DFT results

| formula | space group | case | experimental value | theory | remark | result |
|---|---|---|---|---|---|---|
| Li2CaMgBr4Cl2 | P1 | [010] axis strained by +2%, remaining dimensions unchanged | - | M11 | - | calculated minimum direct energy gap 10.55 eV |
| Sr3SSe2 | P-3m1 | at a pressure of 1 GPa | - | r2SCAN+D3(BJ) | without LO-TO splitting | top zone-centre optical mode 245 cm⁻¹ |
| Ba2CuAuO4 | P4/mmm | -3% biaxial strain in (100), no Poisson relaxation | - | r²SCAN | - | D(E) averaged from about 0.2 eV below to about 0.2 eV above E_F 0.436 states/eV per atom; spin polarization near the Fermi level -49.21 %; largest atomic spin magnetic moment 0.144 Bohr magnetons; half-trace of the in-plane stress tensor (compression negative) -6.265 GPa |
| 1T-TaS2 | P-3m1 | +1.2% uniaxial strain along [11-20] | unstrained TaS2 (Fmm2): volume = 35.06 Å³/atom (diffraction) | rVV10 | - | cell volume per atom 20 A^3/atom |
| Ti3Cu2NiGaAl2 | Amm2 | - | - | BLYP | - | D(E) averaged from about 0.2 eV below to about 0.2 eV above E_F 0.673 states/eV per atom |
| HfSnPtS6 | P312 | - | - | BEEF-vdW | - | cell volume per atom 24 A^3/atom |
| Zr2ZnIn | Pmmm | - | - | LAK | - | E_form -0.3 eV per atom |
| Si3GeSn2 | P3m1 | ε_biax = -0.75% in the (0001) plane | - | HSE06 | - | lattice strain Δd/d_0 of the (0001) planes 0.311 % |
| ThSiSe | I4/mmm | - | - | r²SCAN | - | cell volume per atom 24 A^3/atom |
| ordered Al2Hf0.5Ti0.5O5 | Amm2 | - | - | r²SCAN | - | cell volume per atom 11 A^3/atom |
| ordered In0.2Al0.8Sb | Imm2 | - | - | AM05 | - | calculated electronic band gap 1.0 eV |
| ordered Sc0.5Al0.5N | C2/m | - | - | PET-OMAD-S (machine-learned potential) | - | cell volume per atom 11 A^3/atom |
| ZrTi4MoN6 | P3m1 | - | - | r²SCAN | - | cell volume per atom 10 A^3/atom |
| SrPtAs | I41md | - | - | r²SCAN | - | bulk resistivity × MFP, c direction 29.34 10⁻¹⁶ Ω m²; energy per atom referenced to the P63/mmc structure -9.40 meV atom⁻¹ |
| W2Nb2CN3 | Amm2 | - | - | r²SCAN | - | cell volume per atom 11 A^3/atom |
| ordered Zr2Ge0.5Si0.5 | I422 | ε_biax = -4.5% in the (100) plane | - | PBEsol | - | wavenumber of the lowest-lying optical phonon at the Brillouin zone centre (negative if imaginary) 129.3 cm⁻¹ |
| ScSb3Se2Te4 | Pm | - | - | HSE06+D3(BJ) | - | E_form -0.6 eV per atom |
| SnPtSe4 | Imma | - | - | r²SCAN | - | a-axis lattice constant 7.503 Å; unit cell dimension b 7.698 Å; length of lattice vector c 10.63 Å; crystallographic density D_x 6.815 g/cm³; mean nearest-neighbor separation 2.555 Å |
| LaYO3 | P63/mmc | - | - | HSE06 | - | calculated minimum direct energy gap 5.086 eV |
| In2Al5Sb7 | R3m | - | - | PBEsol | - | cell volume per atom 31 A^3/atom |
| SnSi6C | P3m1 | at a pressure of 5 GPa | - | HSE06 | - | calculated electronic band gap 0.0 eV |
| MgAg4Sn | F-43m | - | - | LDA | - | cell volume per atom 18 A^3/atom |
| Ga4B2As5Sb | P3m1 | - | - | r²SCAN | - | crystallographic density D_x 5.396 g/cm³; mean nearest-neighbor separation 2.323 Å; a-axis lattice constant 3.842 Å; length of lattice vector c 19.18 Å; avg. NN distance at the B site (4 neighbors) 2.294 Å |
| Hf2Rh | P-3m1 | - | - | PBEsol | - | cell volume per atom 18 A^3/atom |
| ordered CdS0.2Se0.8 | R3m | - | - | PBEsol | without LO-TO splitting | top zone-centre optical mode 273 cm⁻¹ |
| Ba4MgAl | P4/mmm | - | - | LAK | - | calculated electronic band gap 0.0 eV |
| CaAl2C2 | P-3m1 | - | - | PBE0 | - | calculated electronic band gap 2.3 eV |
| Rb2FeBr4 | I4/mmm | - | - | r²SCAN | not the ground state; without LO-TO splitting | top zone-centre optical mode 165 cm⁻¹ |
| TaAu4 | I4/m | - | - | PET-OMat-S (machine-learned potential) | without LO-TO splitting | top zone-centre optical mode 139 cm⁻¹ |
| ordered Hf0.5Zr0.5TiAs | I4mm | - | - | MACE-MPA-0 (machine-learned potential) | - | bulk modulus K 160 GPa |
| Ti3Mo | Cmcm | - | - | PBEsol | - | D(E) averaged from about 0.2 eV below to about 0.2 eV above E_F 1.424 states/eV per atom; Hill shear modulus 33.90 GPa; polycrystalline Young's modulus (Hill) 94.29 GPa; ν_H 0.391; polycrystalline longitudinal sound velocity 5.503 km/s; aggregate shear-wave velocity V_S 2.329 km/s |
| 2H-VS2 | - | - | - | HSE03 | - | largest atomic spin magnetic moment 1.121 Bohr magnetons |